- Li2Mn3Te4 (#121): r2SCAN+rVV10 magnetic moment 0.00 μB per atom
- Ni3In (P63/mmc): DFT (PBE) formation energy -0.06 eV per atom; vs lab value: formation enthalpy -47.1 kJ/mol (at 298 K)
- chalcopyrite TlAgSe2: PBE0 volume 29.3 Å³ per atom; vs lab value: TlAgSe2 (P-31m): volume 28.01 Å³/atom (diffraction)
- Ca3Rh4Si4 (#217): r2SCAN meta-GGA volume 18.4 Å³ per atom